formula  space group  system  functional  remark  result  measured
O$_6$PbRu$_2$Sn  P4/mmm  -  DFT (PBEsol)  -  calculated band gap 0.0 eV  -
CHf$_3$N$_2$  P2/m  -  r2SCAN meta-GGA  -  unit cell dimension a 5.581 Å; unit cell dimension b 3.218 Å; c-axis lattice parameter 7.885 Å; mass per unit volume 13.50 g/cm^3; mean NN distance 2.261 Å; conventional-cell β 90.05 degrees  -
ordered In$_{0.5}$Ga$_{0.375}$Al$_{0.125}$N  P3m1  -  PET-OMat-S (machine-learned potential)  -  formation energy from the elements -0.3 eV per atom  -
O$_2$PbZn  P4mm  -  rVV10  doubtful  electron band mass 0.38 m_e  -
Ba  P6$_3$/mmc  -  DFT (PBEsol)  without LO-TO splitting  top zone-centre optical mode 77 cm⁻¹  -
CdCl$_2$  R$\bar{3}$m  uniaxial [1$\bar{1}$00] strain of +0.75%  PBE+D3(BJ)  -  volume 25 A^3/atom  unstrained CdCl2 (R-3m): volume 24.94 Å³/atom (diffraction)
MnNbO4  Cmmm  -  DFT (PBE)  not the ground state; doubtful: it includes the strain energy of another functional's geometry  formation energy from the elements -2.2 eV per atom  -
ordered HgCl$_{0.5}$I$_{0.5}$  I4mm  uniaxial [110] strain of +1%  r2SCAN+D3(BJ)  -  unit cell dimension a 4.778 Å; c-axis lattice parameter 11.31 Å; mass per unit volume 7.247 g/cm^3; mean NN distance 2.565 Å; minimum first-shell coordination distance d$_{min}$ of I 2.722 Å; longest I–neighbour distance in the first coordination sphere 2.722 Å  -
SSeW  -  2D sheet  DFT-LDA  -  conduction band minimum below the vacuum level 3.9 eV  -
B$_4$N$_3$P  P$\bar{4}$3m  -  PBE+D3(BJ)  -  calculated E$_g$ (direct) 1.790 eV  -
B$_2$CoMn  Pmn2$_1$  -  MACE-MPA-0 (machine-learned potential)  -  formation energy from the elements -0.4 eV per atom  -
C14 Be2Fe  P63/mmc  -  PET-OMat-S (machine-learned potential)  -  volume 9 A^3/atom  volume 8.84 Å³/atom (diffraction)
alpha-Co  -  -  DFT (PBE)  -  lowest ω$_{opt}$(Γ) (< 0 if imaginary) 147.3 cm⁻¹  -
Al4PAs3  Cm  -2.25% biaxial strain in the (001) plane  PBE0@PBE  -  calculated E$_g$ (direct) 3.166 eV  -
ordered Ge$_{0.7}$Si$_{0.3}$  R3m  biaxially strained by +3% in the (0001) plane, cell otherwise fixed  GFN1-xTB (tight binding)  -  energy relative to the unstrained structure 20.86 meV per atom; direction-averaged in-plane stress σ$_{ip}$ (positive for tension) 4.257 GPa  -
InAlN2  P3m1  on the lattice of InGaN2  DFT-LDA  -  lowest ω$_{opt}$(Γ) (< 0 if imaginary) 147.2 cm⁻¹  -